Task: estimate the LDA result for Mn₃Pt (space group No. 221) (remark: not the ground state).
Answer: N(E) within ~0.2 eV of E_F 1.400 states/eV per atom, spin polarisation near the Fermi level 11.07 % and maximum local spin moment 0.352 μB
Experiment gives it an ordered moment of 3 μB (cubic, for Mn, 77 K).

Task: estimate the GFN1-xTB (tight binding) result for NbMoS3Se (space group P3m1) (at 2 GPa).
Answer: N(E) within ~0.2 eV of E_F 0.737 states/eV per atom

Task: estimate the LAK result for HfO₄V (space group No. 119).
Answer: N(E) within ~0.2 eV of E_F 0.586 states/eV per atom, spin polarisation near the Fermi level 100 % and maximum local spin moment 1.088 μB

Q: What does PBE+D3 give for Au₂Cd₂O₅ (space group No. 164)?
A: The N(E) within ~0.2 eV of E_F is 0.559 states/eV per atom.

Q: What does LDA give for HfSe₂Te₂Zr (space group No. 6) (+2% [010] uniaxial strain)?
A: The N(E) within ~0.2 eV of E_F is 0.188 states/eV per atom.

Q: What does optB86b-vdW give for AlCu (space group No. 156) (lattice parameters set to AgAl values)?
A: The N(E) within ~0.2 eV of E_F is 0.368 states/eV per atom.

Task: estimate the WC result for Ni₃Ru₅ (space group No. 229).
Answer: N(E) within ~0.2 eV of E_F 1.313 states/eV per atom, spin polarisation near the Fermi level 20.27 % and maximum local spin moment 0.400 μB

Q: What does PBE+rVV10L give for gamma-nickel?
A: The N(E) within ~0.2 eV of E_F is 1.672 states/eV per atom, the mean carrier speed at the Fermi energy is 2.792 10⁵ m/s, the spin polarisation near the Fermi level is -79.23 %, the Hill shear modulus is 97.38 GPa, the E_Hill is 252.3 GPa and the single-crystal elastic constant C11 is 285.5 GPa.
Experiment gives it a shear modulus of 76 GPa (typical value), a Young's modulus of 205 GPa (bulk) and a C11 of 247 GPa (fcc, 300 K).

Q: What does PBE+D3(BJ) give for HfSnTe₄ (space group No. 164)?
A: The N(E) within ~0.2 eV of E_F is 0.352 states/eV per atom, the Hill shear modulus is 14.23 GPa, the E_Hill is 37.00 GPa, the single-crystal elastic constant C11 is 71.27 GPa, the single-crystal elastic constant C12 is 22.30 GPa and the single-crystal elastic constant C13 is 16.58 GPa.

Task: estimate the GGA-PBE result for CoGeRuSi (space group No. 99).
Answer: N(E) within ~0.2 eV of E_F 0.724 states/eV per atom and mean carrier speed at the Fermi energy 2.343 10⁵ m/s

Task: estimate the GGA-PBE result for CsCl-type LuMg.
Answer: N(E) within ~0.2 eV of E_F 1.101 states/eV per atom, mean carrier speed at the Fermi energy 3.666 10⁵ m/s, Drude ħω_p (rms average over x, y and z) 4.710 eV and product of resistivity and electron mean free path, averaged over directions 10.15 10⁻¹⁶ Ω m²

Task: estimate the r²SCAN result for Ge₂NbTi (space group No. 65) (-1% (001) biaxial strain).
Answer: N(E) within ~0.2 eV of E_F 0.476 states/eV per atom, mean carrier speed at the Fermi energy 4.425 10⁵ m/s, strain energy E_s 1.926 meV atom⁻¹ and mean biaxial stress (tension positive) -1.862 GPa

Task: estimate the GGA-PBEsol result for GeHgIr₄Mn₂ (space group No. 166) (-1.5% (0001) biaxial strain).
Answer: N(E) within ~0.2 eV of E_F 0.580 states/eV per atom, spin polarisation near the Fermi level 85.99 % and maximum local spin moment 3.389 μB

Task: estimate the revPBE result for AuCu₂ (space group No. 164) (-2% [0001] uniaxial strain).
Answer: N(E) within ~0.2 eV of E_F 0.291 states/eV per atom, mean carrier speed at the Fermi energy 10.89 10⁵ m/s and axial stress under uniaxial loading (tensile positive) -3.082 GPa

Task: estimate the MS2 result for a two-dimensional (2D) nanosheet of CrSSe.
Answer: N(E) within ~0.2 eV of E_F 0.524 states/eV per atom, spin polarisation near the Fermi level 72.39 % and maximum local spin moment 2.426 μB

Task: estimate the PBE+SOC result for AuGeSc (space group No. 186) (at 10 gigapascals) (remark: doubtful).
Answer: N(E) within ~0.2 eV of E_F 0.187 states/eV per atom

Q: What does GGA-PBE give for AuCu₂NiSn₂ (space group No. 107)?
A: The N(E) within ~0.2 eV of E_F is 0.360 states/eV per atom.

Task: estimate the GGA-PBEsol result for Bi₂Li₃Mg₂ (space group No. 12).
Answer: N(E) within ~0.2 eV of E_F 0.293 states/eV per atom

Task: estimate the WC result for AgZr₂ (space group No. 65).
Answer: N(E) within ~0.2 eV of E_F 1.521 states/eV per atom

Q: What does r²SCAN give for Ta2WPtSi4 (space group Pm)?
A: The N(E) within ~0.2 eV of E_F is 0.537 states/eV per atom.

Task: estimate the GGA-PBE result for NiPt (space group No. 187).
Answer: N(E) within ~0.2 eV of E_F 1.787 states/eV per atom, mean carrier speed at the Fermi energy 2.352 10⁵ m/s, spin polarisation near the Fermi level -75.71 % and maximum local spin moment 0.860 μB
In the lab, Ni0.5Pt0.5 (alloy, Fm-3m) shows an ordered moment of 0.28 μB (for Ni, magnetic diffuse neutron scattering).

Q: What does GGA-PBE give for Fe4Co3Ni (space group P4/mmm) (+1.5% uniaxial strain along [110], other dimensions held)?
A: The N(E) within ~0.2 eV of E_F is 1.000 states/eV per atom, the spin polarisation near the Fermi level is -70.67 %, the maximum local spin moment is 2.841 μB, the strain energy E_s is 0.997 meV atom⁻¹ and the axial stress under uniaxial loading (tensile positive) is 3.008 GPa.

Task: estimate the AM05 result for BaMg₂Pb₂ (space group No. 129) (+1.5% (001) biaxial strain).
Answer: N(E) within ~0.2 eV of E_F 0.296 states/eV per atom

Q: What does GGA-PBEsol give for a sheet of ZrTaSe4?
A: The N(E) within ~0.2 eV of E_F is 0.377 states/eV per atom.